At the PBEsol level, K3NaMg4Sb4 (I4mm) (remark: doubtful) shows a static permittivity of 15. According to PBEsol, SnZrSe4 (I-4) (remark: doubtful) has a static permittivity of 14. According to PBEsol, KSnP (P63mc, No. 186) (remark: doubtful) has a static permittivity of 12. At the PBEsol level, ordered KO3Br0.5Cl0.5 (R3m, No. 160) shows a static permittivity of 6. According to LDA, NaCl-type magnesium selenide has a static permittivity of 17. At the PBEsol level, CaCAs2 (R-3m, No. 166) (remark: doubtful) shows a static permittivity of 22. According to PBE, silver hydrogen fluoride (AgHF2) (R-3m, No. 166) has a static permittivity of 8. At the PBEsol level, magnesium germanium nitride (MgGeN2) (R-3m, No. 166) shows a static permittivity of 22. At the PBEsol level, B3P2N (Imm2) (remark: doubtful) shows a static permittivity of 10. According to AM05, B3N2P (I-4m2) has a static permittivity of 10. At the PBEsol level, ordered ZnS0.5Se0.5 (P-4m2, No. 115) (under biaxial strain of +4.5% in the (001) plane) (remark: doubtful) shows a static permittivity of 10. At the PBEsol level, LiRhO2 (R-3m, No. 166) (in the unit cell of LiCoO2) shows a static permittivity of 14. According to PBEsol, CaCP2 (R-3m, No. 166) (remark: doubtful) has a static permittivity of 18. At the PBEsol level, α-lithium gallium oxide shows a static permittivity of 16. In the lab, LiGaO2 (Pna21) shows a static permittivity of 8.5 (for longitudinal-wave transducer element). According to PBEsol, ZrPtGe (F-43m) has a static permittivity of 21. At the PBEsol level, zinc blende aluminium antimonide shows a static permittivity of 13. As measured, it has a static permittivity of 11.2. According to PBEsol, Sr3PbF8 (Pm-3m) has a static permittivity of 10. At the PBEsol level, CdInGaTe4 (I-4) (remark: doubtful) shows a static permittivity of 14. At the PBEsol level, cubic aluminium arsenide shows a static permittivity of 12. When AlAs (F-43m) is measured, the static permittivity is 10.1 (zincblende, 300 K). According to PBEsol, zinc blende boron monophosphide has a static permittivity of 9. Measurements on it find a static permittivity of 11. According to PBEsol, Al3P2As (P3m1) has a static permittivity of 11. According to PBEsol, ceria (cerium(IV) oxide) (Fm-3m, No. 225) (at 4 gigapascals) has a static permittivity of 26. Experiment gives CeO2 (Fm-3m) at ambient pressure a static permittivity of 21.2 (293 K, at 0.5 to 1.5 MHz). According to LDA, ScInAlN3 (P3m1, No. 156) has a static permittivity of 32. According to PBEsol, lithium gallium sulfide (LiGaS2) (I-42d, No. 122) has a static permittivity of 8. According to PBEsol, CdAlGaS4 (I-4) has a static permittivity of 9. According to PBEsol, anatase-type zirconium oxide (I41/amd, No. 141) has a static permittivity of 16. In experiments on ZrO2 (phase not stated), the static permittivity is 25. At the LDA level, lanthanum scandium oxide (LaScO3) (P-6m2, No. 187) shows a static permittivity of 15. When LaScO3 (Pnma) is measured, the static permittivity is 30 (298 K). According to PBEsol, TiSiC2 (P3m1, No. 156) (remark: doubtful) has a static permittivity of 23. According to PBEsol, SrMg2As2 (P-3m1, No. 164) has a static permittivity of 15. At the PBEsol level, Cu3Al2GaO6 (C2/m, No. 12) shows a static permittivity of 10. According to PBEsol, rhombohedral sodium azide has a static permittivity of 5. In experiments on it, the static permittivity is 6.4. According to PBEsol, GaAl2As2Sb (I-4m2) (remark: doubtful) has a static permittivity of 14.